DFT results

According to DFT-r2SCAN, SnGe2O6 (C222) (at 2.5 GPa) has a volume per atom of 17.8 Å³/atom.
At the DFT-PBE level, Li2CdMn3O8 (R-3m) ((11-20) biaxial strain, ε = +1.5%) shows a volume per atom of 11.7 Å³/atom.
According to DFT-PBE, TiNbCSi (R3m) (at 6 GPa) has a volume per atom of 13.2 Å³/atom.
According to WC, rock-salt LaTe ((110) biaxial strain, ε = +0.75%) has a volume per atom of 33.3 Å³/atom. Experiment gives unstrained LaTe (Fm-3m) a volume of 33.11 Å³/atom (diffraction).
At the DFT-PBEsol level, BaCuSnO4 (I4mm) (at 2.5 GPa) shows a volume per atom of 13.3 Å³/atom.
At the DFT-PBEsol level, ordered Ga0.75Al0.25As (Amm2) shows a volume per atom of 23.0 Å³/atom.
According to DFT (LDA), Sc4InN5 (R-3m) (+1% uniaxial strain along [11-20]) has a volume per atom of 11.3 Å³/atom.
At the MACE-MPA-0 (machine-learned potential) level, Mg2ZnO3 (P3m1) (P3m1 order with 33% unlike pairs) shows a volume per atom of 12.2 Å³/atom.
At the PET-OMAD-S (machine-learned potential) level, AgCu2Al (R3m) (at 3 GPa) shows a volume per atom of 13.1 Å³/atom.
According to DFT-PBEsol, Cs2ScAgCl6 (P4/mmm) (P4/mmm order with 67% unlike pairs) has a volume per atom of 27.9 Å³/atom.
According to DFT-PBEsol, Ti4Co7Si6 (Im-3m) has a volume per atom of 12.0 Å³/atom.
According to MACE-MPA-0 (machine-learned potential), beta-Sn3N4 (+0.75% strain applied along the [11-20] axis) has a volume per atom of 17.1 Å³/atom.